DFT results

vdW-DF2 predicts that CaY2Pt3 (space group P4/mmm) (on the lattice of CaSc2Pt3) has a density of states within about 0.2 eV of the Fermi level of 0.436 states/eV per atom.

MACE-MPA-0 (machine-learned potential) predicts that Hf2GeSiO8 (space group P2/m) has a shear modulus (Hill average) of 114.6 GPa, a Young's modulus (Hill average) of 290.6 GPa, a Poisson's ratio (Hill average) of 0.268, a longitudinal speed of sound in a polycrystal of 6.909 km/s, a transverse speed of sound in a polycrystal of 3.889 km/s and an elastic Debye temperature of 584.7 K.

DFT-PBEsol predicts that MgIrAgIn (space group P42/mmc) has a calculated band gap of 0.00 eV.

HSE06+D3(BJ) predicts that TaPtS2Se2 (space group Cm) (remark: doubtful: it includes the strain energy of another functional's geometry) has an energy of formation of -0.67 eV per atom.

HSE12s gives In2SnGeGa2Se6 (space group Amm2) (+1.5% biaxial strain in the (001) plane) a calculated band gap of 0.00 eV.

DFT (r2SCAN) gives BaRuPF (space group P4/nmm) (-1% uniaxial strain along [100]) a volume of 19.4 Å³ per atom.

DFT (r2SCAN) predicts that Pb5HgS3Te3 (space group P3m1) has a hole mass (harmonic mean over directions) of 0.515 m_e and a median energy of the optical transitions of 2.531 eV.

DFT-PBEsol predicts that the indium bromide InBr (space group Cmcm) (-1.5% biaxial strain in the (010) plane) has a lowest optical phonon at the zone centre (negative if imaginary) of 24.80 cm⁻¹.

MS-B86bl predicts that L12 VCo3 has a density of states within about 0.2 eV of the Fermi level of 0.588 states/eV per atom and a mean Fermi velocity of 3.201 10⁵ m/s.

DFT (LDA) predicts that CsKPb2As2 (space group P3m1) (remark: doubtful: it includes the strain energy of another functional's geometry) has an energy of formation of -0.35 eV per atom.

TASK predicts that Co3Rh5 (space group P4/mmm) has a density of states within about 0.2 eV of the Fermi level of 1.021 states/eV per atom, a spin polarisation near the Fermi level of -29.42 % and a largest spin moment on one atom of 2.223 μB.

DFT-PBEsol predicts that Ag3AsS4 (space group Pmn2_1) (-1% biaxial strain in the (100) plane) has a calculated band gap of 0.27 eV.

MACE-MPA-0 (machine-learned potential) gives intermetallic Ir3AgCu2 (space group P3m1) (remark: without LO-TO splitting) a top optical phonon of 225 cm⁻¹.

HSE06+D3 predicts that C30H18 (space group C2/c) (at 4 GPa) has a volume of 8.6 Å³ per atom. In the lab, C30H18 (C2/c) at ambient pressure shows a volume of 10.65 Å³/atom (296 K, diffraction).

PET-OMat-S (machine-learned potential) gives Y2IrPd3 (space group R-3m) a volume of 18.7 Å³ per atom.

PBEsol+DMFT gives Hf4NbGa3 (space group I4/mmm) a largest lasting moment of a d shell in the paramagnet of 0.018 μB, a largest instantaneous moment of a d shell of 1.640 μB and a mass enhancement of the quasiparticles of 1.008.